BCHf₂ (Amm2, No. 38); PET-MAD-S 1.6 (machine-learned potential) (remark: without LO-TO splitting); highest zone-center phonon 582 cm-1
Ca2AlGa3Te8 (Pm); PBEsol; formation energy -0.69 eV/atom
H₆IrK₂Na (Fm-3m, No. 225), (110) biaxial strain, ε = -0.8%; DSH; calculated band gap 5.94 eV
ordered Ba₀.₅Sr₀.₅Ga₂O₄ (P-31m, No. 162); r2SCAN; volume 14.6 Å³/atom
Ba2AlAsO6 (Fm-3m); r2SCAN (remark: doubtful); mean electronic relative permittivity 4.506; long-wavelength refractive index (mean over directions) 2.123
ClLuMoO₄ (P-1, No. 2), +2% equibiaxial strain in (001), other strain components zero; PBEsol (remark: without LO-TO splitting); highest zone-center phonon 931 cm-1
MgSe₂Sn (R-3m, No. 166), under 2 GPa; r2SCAN; lowest optical phonon at the zone centre (negative if imaginary) 53.30 cm⁻¹
Al3N2P (P3m1), +4.5% shear strain between [0001] and [11-20]; r2SCAN; mean distance to the nearest neighbour 1.962 Å; shortest distance from N to its first shell of neighbours 1.887 Å; longest distance from N to its first shell of neighbours 2.002 Å
GaIr₂Mg (P4/mmm, No. 123), (100) biaxial strain, ε = -1.5%; PBEsol; density of states within about 0.2 eV of the Fermi level 0.288 states/eV per atom; mean Fermi velocity 8.426 10⁵ m/s; energy relative to the unstrained cell 8.093 meV/atom; mean in-plane stress, positive in tension -6.379 GPa
ordered ZnSn₀.₅Si₀.₅O₃ (R3, No. 146); r2SCAN; density 6.334 g/cm³; mean distance to the nearest neighbour 1.861 Å; lattice constant a 5.060 Å; lattice constant c 13.25 Å; mean distance from the Sn site to its 6 nearest neighbours 2.067 Å
Ag₂Cu₃Ni (P-3m1, No. 164); MS2; density of states within about 0.2 eV of the Fermi level 0.469 states/eV per atom
Cs2AuAs (Cmcm); PET-MAD-S 1.6 (machine-learned potential); bulk modulus 17 GPa
B₃Mo (R-3m, No. 166), (0001) biaxial strain, ε = +2.4%; HSE06 (remark: without LO-TO splitting); highest zone-center phonon 890 cm-1
NbTiVW (F-43m, No. 216); r2SCAN+D3(BJ); volume 15.6 Å³/atom
AsIn₃PSb (Cm, No. 8); r2SCAN; volume 29.6 Å³/atom
Cu (Fm-3m, No. 225); r2SCAN; volume 11.4 Å³/atom [expt.: volume 11.79 Å³/atom (293 K, diffraction)]
Ba₃In₂O₆ (I4/mmm, No. 139), +3% shear, axes [110] and [001]; r2SCAN; energy relative to the unstrained cell 2.001 meV/atom; shear stress 1.228 GPa
CrMoW₂ (Fm-3m, No. 225); PBEsol; elastic constant C44 123.6 GPa; Poisson's ratio (Hill average) 0.296; longitudinal speed of sound in a polycrystal 5.761 km/s; transverse speed of sound in a polycrystal 3.100 km/s; elastic Debye temperature 422.2 K
MgS₆Sr₅ (C2/m, No. 12), -1.2% [010] uniaxial strain; HSE06 (remark: without LO-TO splitting); highest zone-center phonon 267 cm-1
Ag₂SbSn (Fm-3m, No. 225); PBEsol; formation energy 0.11 eV/atom
AsNaSn (P6₃mc, No. 186); rev-vdW-DF2; shear modulus (Hill average) 16.99 GPa; Young's modulus (Hill average) 42.46 GPa; elastic constant C11 64.33 GPa; elastic constant C12 14.75 GPa; elastic constant C13 17.72 GPa
In₂MgPd₃ (P-3m1, No. 164); PET-OMAD-S (machine-learned potential); formation energy -0.63 eV/atom
CrSi₄W (F222, No. 22); optB88-vdW; density of states within about 0.4 eV of the Fermi level 0.340 states/eV per atom
B19 MoIr (Pmma); HSE06 (remark: without LO-TO splitting); highest zone-center phonon 226 cm-1
NRuZr (P4/nmm, No. 129); r2SCAN; lowest optical phonon at the zone centre (negative if imaginary) 130.3 cm⁻¹
Ga₂Se₂Te₂Zn (P1, No. 1); PET-MAD-S 1.6+D3(BJ) (machine-learned potential); bulk modulus 40 GPa
monoclinic AlNbO4 (C2/m), +3% uniaxial strain along [010]; PBEsol; volume 11.9 Å³/atom
OY₄ (Pm-3m, No. 221); BEEF-vdW; density of states within about 0.4 eV of the Fermi level 1.194 states/eV per atom; shear modulus (Hill average) 21.20 GPa; Young's modulus (Hill average) 57.11 GPa; elastic constant C11 69.35 GPa; elastic constant C12 58.39 GPa; elastic constant C44 47.55 GPa
NaSbTe₂ (P4mm, No. 99); TASK; calculated smallest direct gap 0.289 eV [expt.: NaSbTe2 (alloy, Fm-3m): band gap 0.47 eV]
AgAl₄Co₄Cu (Pm, No. 6); PET-OMat-S (machine-learned potential); bulk modulus 130 GPa
alpha-B (R-3m, No. 166), +0.75% [11-20] uniaxial strain; r2SCAN; lowest optical phonon at the zone centre (negative if imaginary) 486.6 cm⁻¹; mean electronic relative permittivity 9.014; long-wavelength refractive index (mean over directions) 3.002 [expt.: unstrained B (beta-rhombohedral, R-3m): electronic permittivity 8.4 (polycrystal, short-wavelength side of the 21 um absorption band); unstrained B (phase not stated): refractive index 3.4]
AsLa₂Te (P4/mmm, No. 123); PET-OMAD-S (machine-learned potential) (remark: without LO-TO splitting); highest zone-center phonon 164 cm-1